Simulation summary

| Crystal | Symmetry | System | Theory | Remark | Theoretical energy band gap [eV] | measured |
|---|---|---|---|---|---|---|
| PbCd2ZnSe4 | Cm | +1.6% biaxial strain in the (010) plane | SCAN+rVV10 | - | 0.45 | - |
| Al2SeSCl2 | Pm | +2.4% uniaxial strain along [010] | DFT (LDA) | - | 3.18 | - |
| Hf2WNi4Ge4 | Immm | - | HISS | - | 0.00 | - |
| Al5PSb4 | I-4 | at 1.5 GPa | TASK | - | 1.98 | - |
| Pb7SiC4 | P3m1 | - | DFT (LDA) | - | 0.00 | - |
| Zr3ScPt4Pd8 | I4/mmm | - | DFT-HSE06 | - | 0.00 | - |
| Zr3Pt2NiGe3 | P3m1 | - | HSEsol+SOC | - | 1.04 | - |
| PbVF6 | R-3 | - | DFT-HSE06 | - | 3.21 | - |
| C6Cl2N2S4 | P2_1/c | at 4 GPa | HSE06+D3(BJ) | - | 0.92 | - |
| Ti5Ag3 | P4/mmm | - | DFT-r2SCAN | - | 0.00 | - |
| bismuthinite (Bi2S3) | Pnma | +3% biaxial strain in the (100) plane | HSE06+D3(BJ) | - | 2.05 | unstrained Bi2S3 (orthorhombic, Pnma): band gap 1.3 eV |
| Sr4CrFeO6 | C2/m | +1.6% uniaxial strain along [001], other dimensions held | DFT-HSE06 | - | 1.86 | - |
| C6Br3F3 | C2/c | - | r2SCAN0 | - | 4.99 | - |
| Cu2HPTe4 | P1 | - | DFT-HSE06 | doubtful | 0.35 | - |
| ScPb2TaO6 | P4/mmm | - | DFT-HSE06 | - | 3.18 | - |
| cubic perovskite SrFeO3 | Pm-3m | +2% biaxial strain in the (001) plane | DFT-HSE06 | - | 0.00 | SrFeO3 (Pm-3m): band gap 0.0 eV (film, ellipsometry) |
| Hf5Cd4Al | P4/mmm | +1.5% biaxial strain in the (001) plane | HISS | - | 0.00 | - |
| KBaHgSb | P4_2/mmc | - | N12-SX | - | 0.93 | - |
| Y3CoZn2 | P4/mmm | - | r2SCAN+rVV10 | - | 0.00 | - |
| Ga5AsSb4 | I-4 | - | DFT-r2SCAN | - | 0.45 | GaAs0.2Sb0.8 (alloy, F-43m): band gap 0.68 eV (polycrystal, 300 K, optical) |
| PbIr2S6 | P-31m | - | DFT-PBEsol | - | 0.00 | - |
| ZrTi4Ir | C2/m | +2.25% biaxial strain in the (001) plane | DFT-HSE06 | - | 0.00 | - |
| Ti4NiRh | P4/mmm | -3% biaxial strain in the (001) plane | r2SCAN-L | - | 0.00 | - |
| HfGeO4 | Cmmm | -3.6% biaxial strain in the (100) plane, other dimensions held | r2SCANh | - | 3.46 | - |
| Li6MoO6 | R-3 | - | DFT-r2SCAN | - | 3.05 | - |
| C2Cl2FNS | P2_12_12_1 | +1.2% biaxial strain in the (001) plane | HSE06+D3 | - | 5.24 | - |
| 3R-TaSe2 | R3m | at 4 GPa | SCAN | - | 0.00 | TaSe2 (R3m) at ambient pressure: band gap 0 eV (a metal, no gap) |
| Cr3Fe | Pm-3n | - | DFT-HSE06 | doubtful | 0.00 | - |
| Ba2MgUO6 | Fm-3m | +1% biaxial strain in the (111) plane | r2SCANh | - | 3.29 | - |
| Pt2GeSn | Fdd2 | - | HSE12 | - | 0.00 | - |
| Be2Zn5S7 | R3m | +1% biaxial strain in the (0001) plane | GW (G0W0 from r2SCAN) | - | 3.96 | - |
| Pt5Li | P4/mmm | - | DFT-r2SCAN | - | 0.00 | - |